Calculated properties

When hedenbergite (CaFeSi2O6) is calculated with HSE06+D3, the calculated band gap E_g is 3.56 eV.
We ran HSE06+D3 on FeSi-type OsSi in P2_13, cubic and found that its calculated band gap E_g is 1.13 eV. Measurements on OsSi (P213) find a band gap of 0.34 eV (direct).
We ran GLLB-SC on CsCl-type TlCl (structure relaxed with r2SCAN+rVV10) and found that its calculated band gap E_g is 3.71 eV. Measurements on it find a band gap of 3.22 eV (indirect).
When Cs5P5Se12 in P-4, tetragonal (structure relaxed with r2SCAN+rVV10) is calculated with DD-r2SCANH with r2SCAN's spin-orbit coupling, the calculated band gap E_g is 2.80 eV. In the lab, it shows an optical gap of 2.17 eV (approximate, absorption edge).
We ran optB86b-vdW on half-Heusler LaPdBi and found that its calculated band gap E_g is 0.28 eV. In experiments on it, the band gap is 0.05 eV (polycrystal, Arrhenius slope of high-temperature resistivity).
We ran G₀W₀@r2SCAN, plus r2SCAN's shift by spin-orbit coupling on defect chalcopyrite ZnIn2Te4 (structure relaxed with r2SCAN+rVV10) and found that its calculated band gap E_g is 1.67 eV. When it is measured, the band gap is 1.4 eV (roughly, a direct gap, at an unstated temperature, by optical absorption).
We ran B3LYP on pyrite-type NiS2 (at the r²SCAN equilibrium geometry) and found that its calculated band gap E_g is 2.19 eV. Experimentally, it has a band gap of 0.5 eV (cubic pyrite, optical spectroscopy).
We ran G₀W₀@HSE06 on yellow-phase CsSnI3 in Pnma (on the r2SCAN+rVV10 structure) and found that its calculated band gap E_g is 3.48 eV.